First-principles data

With GGA-PBEsol, we obtain for HgZnSeTe in R3m an a-axis length of 4.291 Å, a lattice parameter c of 21.34 Å, a mass density of 6.920 g/cm^3, an average nearest-neighbor distance ⟨d$_{NN}$⟩ of 2.593 Å, a shortest Zn nearest-neighbour distance of 2.560 Å and a maximum distance from Zn to its first-shell neighbors of 2.626 Å. Calculations on In$_4$AsSb$_2$P in Pm with r²SCAN yield an a-axis length of 7.694 Å, a b lattice parameter of 4.442 Å, a lattice parameter c of 7.713 Å, a mass density of 5.401 g/cm^3, an average nearest-neighbor distance ⟨d$_{NN}$⟩ of 2.655 Å and a conventional unit-cell parameter β of 109.4 °. Calculations on Cs3Rb5O4 in Cm (Cm order with 58% unlike pairs) with GGA-PBEsol yield an a-axis length of 13.89 Å, a b lattice parameter of 8.297 Å, a lattice parameter c of 8.182 Å, a mass density of 3.790 g/cm^3, an average nearest-neighbor distance ⟨d$_{NN}$⟩ of 2.743 Å and a conventional unit-cell parameter β of 124.2 °. With r²SCAN, we obtain for AuCa$_2$N in Fm$\bar{3}$m (at 7.5 GPa) an a-axis length of 6.522 Å, a mass density of 6.971 g/cm^3, an average nearest-neighbor distance ⟨d$_{NN}$⟩ of 2.824 Å, a shortest Ca nearest-neighbour distance of 2.824 Å, a maximum distance from Ca to its first-shell neighbors of 2.824 Å and a relative volume change of -8.414 %. With GGA-PBEsol, we obtain for MoHf$_3$C$_4$ in R$\bar{3}$m (+2.25% biaxial strain in the (0001) plane) an a-axis length of 3.276 Å, a lattice parameter c of 30.92 Å, a mass density of 11.78 g/cm^3, an average nearest-neighbor distance ⟨d$_{NN}$⟩ of 2.279 Å, a shortest Hf nearest-neighbour distance of 2.304 Å and a maximum distance from Hf to its first-shell neighbors of 2.312 Å. With GGA-PBEsol, we obtain for NiCo$_5$Ir$_2$ in C2/m (+1.6% uniaxial strain along [100]) an a-axis length of 8.842 Å, a b lattice parameter of 5.097 Å, a lattice parameter c of 4.358 Å, a mass density of 13.23 g/cm^3, an average nearest-neighbor distance ⟨d$_{NN}$⟩ of 2.520 Å and a shortest Ir nearest-neighbour distance of 2.523 Å. Calculations on Ta$_3$CN$_2$ in Pmm2 (-0.8% uniaxial strain along [100]) with GGA-PBEsol yield an a-axis length of 2.890 Å, a b lattice parameter of 9.017 Å, a lattice parameter c of 5.262 Å, a mass density of 14.11 g/cm^3, an average nearest-neighbor distance ⟨d$_{NN}$⟩ of 2.086 Å and a shortest N nearest-neighbour distance of 2.037 Å. Calculations on SrSnTi2O6 in P4/mmm with GGA-PBE yield an a-axis length of 3.944 Å, a lattice parameter c of 7.893 Å, a mass density of 5.384 g/cm^3 and an average nearest-neighbor distance ⟨d$_{NN}$⟩ of 2.133 Å. Calculations on WNbSe$_4$ in P$\bar{6}$m2 (-3% uniaxial strain along [1-100]) with r2SCAN+rVV10 yield an a-axis length of 3.313 Å, a lattice parameter c of 13.05 Å, a mass density of 7.782 g/cm^3, an average nearest-neighbor distance ⟨d$_{NN}$⟩ of 2.541 Å, a shortest Se nearest-neighbour distance of 2.521 Å and a maximum distance from Se to its first-shell neighbors of 2.583 Å. With r²SCAN, we obtain for NbLa$_3$O$_7$ in Cmcm (-2.4% biaxial strain in the (001) plane) an a-axis length of 10.91 Å, a b lattice parameter of 7.375 Å, a lattice parameter c of 7.914 Å, a mass density of 6.481 g/cm^3, an average nearest-neighbor distance ⟨d$_{NN}$⟩ of 2.138 Å and a shortest Nb nearest-neighbour distance of 1.973 Å. As measured, NbLa3O7 (Cmcm) has a = 11.167, b = 7.629, c = 7.753 Å (diffraction, on the paper's own axes). With GGA-PBE, we obtain for SnTiPb$_2$O$_6$ in P4/mmm (at 9 GPa) an a-axis length of 3.991 Å, a lattice parameter c of 7.932 Å, a mass density of 8.899 g/cm^3, an average nearest-neighbor distance ⟨d$_{NN}$⟩ of 2.123 Å, a shortest Pb nearest-neighbour distance of 2.761 Å and a maximum distance from Pb to its first-shell neighbors of 2.866 Å. With r²SCAN, we obtain for RhHfGe in P$\bar{6}$2m (+2.25% biaxial strain in the (0001) plane) an a-axis length of 6.719 Å, a lattice parameter c of 3.803 Å, a mass density of 11.86 g/cm^3, an average nearest-neighbor distance ⟨d$_{NN}$⟩ of 2.621 Å, a shortest Ge nearest-neighbour distance of 2.540 Å and a maximum distance from Ge to its first-shell neighbors of 2.829 Å. Measurements on unstrained RhHfGe (P-62m) find a = 6.591, c = 3.882 Å (X-ray powder diffraction). With PBE+D3(BJ), we obtain for beta-GaSe an a-axis length of 3.768 Å, a lattice parameter c of 15.96 Å, a mass density of 5.034 g/cm^3 and an average nearest-neighbor distance ⟨d$_{NN}$⟩ of 2.459 Å. When it is measured, a = 3.759 Å (β (GaS type), β assignment uncertain) and the density is 5.03 g/cm³ (hexagonal). Calculations on GaIn$_3$Te$_4$ in I422 (-3% biaxial strain in the (110) plane) with r²SCAN yield an a-axis length of 8.427 Å, a lattice parameter c of 6.971 Å, a mass density of 6.210 g/cm^3, an average nearest-neighbor distance ⟨d$_{NN}$⟩ of 2.980 Å, a shortest Te nearest-neighbour distance of 2.806 Å and a maximum distance from Te to its first-shell neighbors of 2.824 Å. Calculations on CoNiSe2 in P-3m1 with GGA-PBEsol yield an a-axis length of 3.613 Å, a lattice parameter c of 5.085 Å, a mass density of 7.962 g/cm^3, an average nearest-neighbor distance ⟨d$_{NN}$⟩ of 2.427 Å, a shortest Co nearest-neighbour distance of 2.411 Å and a maximum distance from Co to its first-shell neighbors of 2.542 Å. Calculations on Sr3Ti2ZrO9 in P4/mmm (at 2 GPa) with GGA-PBE yield an a-axis length of 4.020 Å, a lattice parameter c of 11.96 Å, a mass density of 5.102 g/cm^3, an average nearest-neighbor distance ⟨d$_{NN}$⟩ of 2.135 Å, a shortest Ti nearest-neighbour distance of 1.921 Å and a maximum distance from Ti to its first-shell neighbors of 2.010 Å.